crystal	symmetry	system	functional	result	measured
Cu2FeSnS4	Fmm2	+3% biaxial strain in the (001) plane	SevenNet-l3i5 (machine-learned potential)	energy relative to the unstrained cell 7.081 meV/atom; mean in-plane stress, positive in tension 1.877 GPa	-
In₃P₂As	I4̄m2	-0.8% biaxial strain in the (100) plane	PET-OMat-S (machine-learned potential)	energy relative to the unstrained cell 1.201 meV/atom; mean in-plane stress, positive in tension -0.888 GPa	-
RuRhGa₂	Fm3̄m	on the lattice of RuCoGa2	WC	density of states within about 0.2 eV of the Fermi level 0.254 states/eV per atom; mean Fermi velocity 8.482 10⁵ m/s	-
BN	P-6m2	-1% uniaxial strain along [11-20]	GW (G0W0 from PBE)	calculated smallest direct gap 5.946 eV	BN (hexagonal (h-BN), P63/mmc): smallest direct gap = 6.4 eV (film, 300 K, photocurrent spectroscopy)